First-principles data

| Compound | Space group | Case | experiment | Functional | Remark | Result |
|---|---|---|---|---|---|---|
| InGaN2 | Pmn21 | (100) surface, 10.0 Å film | In0.5Ga0.5N (alloy, wurtzite, P63mc): band gap 1.75 eV (film, 295 K, optical absorption) | HSE06@PBE | - | calculated smallest direct gap 1.839 eV |
| monoclinic Cu3Al2(100) surface | C2/m, no. 12 | 7.1 Å film | bulk Cu3Al2 (δ): band gap 0 eV (metallic, no gap) | GGA-PBEsol | - | calculated band gap 0.00 eV |
| Ta2F | Fmmm | neutral F interstitial, 36-atom cell | - | r²SCAN | - | density of states within about 0.4 eV of the Fermi level 0.570 states/eV per atom |
| trigonal WVS2Se2 | P3m1, no. 156 | neutral S-on-vanadium antisite defect (S_{V}), 24-atom cell, from the pure elements | - | GGA-PBE | doubtful: it includes the strain energy of another functional's geometry | defect formation energy 4.97 eV |
| CuPt-ordered In0.5Ga0.5As | - | neutral As-on-In antisite defect (AsIn), 28-atom cell | - | r²SCAN | doubtful | net spin moment of the cell 0.249 μB; largest spin moment on one atom 0.055 μB |
| MoPt2-type VNi2(001) surface | - | 3.8 Å film | - | GGA-PBE | - | work function 4.61 eV |
| monoclinic GeHfN2O | Cm, no. 8 | - | - | SevenNet-l3i5 (machine-learned potential) | - | bulk modulus 88 GPa |
| orthorhombic MgSeO4 (magnesium selenate) | Cmcm, no. 63 | Nb atom occupying a Se lattice site (NbSe), 1 in 6 | - | r²SCAN | - | net spin moment of the cell 1 μB; largest spin moment on one atom 0.300 μB |
| L10 CoNi(110) surface | - | 8.6 Å film | - | DFT-LDA | - | net moment 1.19 μB per atom |
| orthorhombic WO2Br2 (tungsten(VI) dioxydibromide) | Pmma, no. 51 | - | - | rev-vdW-DF2 | - | volume 25.0 Å³ per atom |
| cubic CaScPt4 | F-43m, no. 216 | neutral Pt-on-Sc antisite defect (PtSc), 24-atom cell, from the pure elements | - | r²SCAN | - | defect formation energy 2.48 eV |
| monoclinic CrAlB3(010) surface | Cm, no. 8 | 4.4 Å film | - | PET-OMat-S (machine-learned potential) | - | surface energy 2.32 J/m² |